DFT results

trigonal Au3 K1 Te2 (space group P-3m1, No. 164) by r²SCAN shifted to the HSE06 gap with spin–orbit coupling -> n_∞ 2.92, high-frequency dielectric constant 8.53, refractive index at a wavelength of 589 nm 3.55, zero-frequency electronic birefringence Δn(0) 0.109, birefringence at a wavelength of 589 nm 0.305, optical absorption edge at 1 μm⁻¹ (direct transitions only) 1.69 eV
orthorhombic O3 Rb3 Tc1 (space group Cmcm, No. 63) by r²SCAN shifted to the HSE06 gap -> n_∞ 1.83, high-frequency dielectric constant 3.36, refractive index at a wavelength of 589 nm 1.90, zero-frequency electronic birefringence Δn(0) 0.076, birefringence at a wavelength of 589 nm 0.119, Abbe coefficient 17
orthorhombic CdSb (cadmium antimonide) (space group Pbca, No. 61) by r²SCAN+rVV10 shifted to the HSE06 gap -> n_∞ 4.33, high-frequency dielectric constant 18.8, refractive index at a wavelength of 589 nm 5.76, zero-frequency electronic birefringence Δn(0) 0.220, birefringence at a wavelength of 589 nm 2.303, optical absorption edge at 1 μm⁻¹ (direct transitions only) 0.88 eV; vs measured: refractive index = 4.78 (at 3000 nm, greatest principal value, quoted from Zavetova)
Ag2ZnSiTe4 (space group I-42m) by r²SCAN+rVV10 shifted to the HSE06 gap -> n_∞ 3.01, high-frequency dielectric constant 9.03, refractive index at a wavelength of 589 nm 3.20, zero-frequency electronic birefringence Δn(0) 0.088, birefringence at a wavelength of 589 nm 0.620, optical absorption edge at 1 μm⁻¹ (direct transitions only) 1.01 eV